Computed values

Ni3Sn in Fm-3m by PBEsol -> mean atomic volume 12.5 Å^3/atom; vs experiment: volume = 13.37 Å³/atom (diffraction)
BaCa2FGaO4 in I4/mcm, (001) biaxial strain, ε = -2% by HSE06 -> mean atomic volume 13.3 Å^3/atom
Al4CoNi in P3m1 by r²SCAN -> mean atomic volume 13.4 Å^3/atom
BaMn2PBi in I4mm by MACE-MPA-0 (machine-learned potential) (remark: not the ground state) -> mean atomic volume 22.7 Å^3/atom
FeCoSi in Pnma, at 2.5 GPa by CHGNet 0.3.0 (machine-learned potential) -> mean atomic volume 10.6 Å^3/atom
As7Ga6In in R3m by HSE06 -> mean atomic volume 23.6 Å^3/atom
Ca3MgC6 in Pm by MACE-MPA-0 (machine-learned potential) (remark: doubtful: it relaxed to a cell whose proportions differ from the given one's by over 8%) -> mean atomic volume 15.4 Å^3/atom
SmPt2Zn2 in P4/mmm by HSE06 -> mean atomic volume 19.1 Å^3/atom
PtCo3 in Pm-3m, -2.4% biaxial strain in the (110) plane by PET-OMat-S (machine-learned potential) -> mean atomic volume 11.2 Å^3/atom
C11H7N in P21 by r2SCAN+D4 (remark: doubtful: the cell isn't fully relaxed) -> mean atomic volume 10.0 Å^3/atom; vs experiment: volume = 10.20 Å³/atom (100 K, diffraction)
C3H6MoN2O6 in P21/m by r2SCAN+rVV10 -> mean atomic volume 10.3 Å^3/atom; vs experiment: volume = 10.82 Å³/atom (173 K, diffraction)
Ge2SeSnTe2 in I4/mmm by r²SCAN -> mean atomic volume 26.9 Å^3/atom